Simulation summary

Crystal  Symmetry  Case  Theory  Result  experiment
Mo5B2Si  I4/mcm  +2.4% biaxial strain in the (001) plane  MACE-MPA-0 (machine-learned potential)  average volume per atom 12.9 Å³/atom  unstrained Mo5B2Si (I4/mcm): volume 12.47 Å³/atom (diffraction)
SnHgSe2  -  atomically thin sheet  DFT-PBE  ΔH_f -0.20 eV atom⁻¹  -
LaAg2  Imma, no. 74  -  SevenNet-l3i5 (machine-learned potential)  average volume per atom 25.2 Å³/atom  -
ScGaAl2N4  Pm  +1.6% biaxial strain in the (001) plane, other dimensions held  DFT-HSE06  calculated direct band gap 4.289 eV  -